Calculated properties

According to HSE06, Mg₅TaO₆ (C2/m) (remark: doubtful: a missing or small moment may come from starting with too little spin, or none) has a calculated bandgap energy of 0.00 eV. According to r2SCAN, FrLi3S2 (P-3m1) (+1% biaxial strain in the (10-10) plane) has a calculated bandgap energy of 2.96 eV. According to HSE06, In2Ga2N3Sb (R3m) (at 4 GPa) has a calculated bandgap energy of 0.00 eV. At the HSE06 level, Mg₆In₂O (P4/mmm) shows a calculated bandgap energy of 0.00 eV. According to HISS+SOC, TaNO (C2/m) (-3% uniaxial strain along [001]) has a calculated bandgap energy of 4.05 eV. Experiment gives unstrained TaNO (C2/m) a band gap of 2.03 eV (powder, optical). At the GW (G₀W₀@r2SCAN) level, MgS (R3m) shows a calculated bandgap energy of 5.45 eV. At the HSE06 level, Lu₂HfN₃ (P3̄m1) shows a calculated bandgap energy of 0.00 eV. According to HSE06, BaY (P6₃/mmc) has a calculated bandgap energy of 0.00 eV. At the HSEsol+SOC level, Sc₂Ti₃N₄ (P3̄m1) (on the lattice of Sc2Hf3N4) shows a calculated bandgap energy of 0.00 eV. At the LDA level, SrPt5 (P6/mmm) (-1.2% biaxial strain in the (10-10) plane) shows a calculated bandgap energy of 0.00 eV. At the HSE06 level, MgCdO₂ (R3̄m) shows a calculated bandgap energy of 2.93 eV. According to OFR2, SnTi₂O (Cmmm) has a calculated bandgap energy of 0.00 eV. According to LDA, CdI2-type SiS₂ (P3̄m1) (-0.5% uniaxial strain along [11-20]) has a calculated bandgap energy of 1.20 eV. According to HSE06, InScN2 (I-42d) (on the lattice of InGaN2) has a calculated bandgap energy of 3.35 eV. At the GW (G₀W₀@r2SCAN) level, CaNb₂O₆ (C2/m) shows a calculated bandgap energy of 5.74 eV. At the HISS level, Zr₂TiSn (P4/mmm) shows a calculated bandgap energy of 0.00 eV.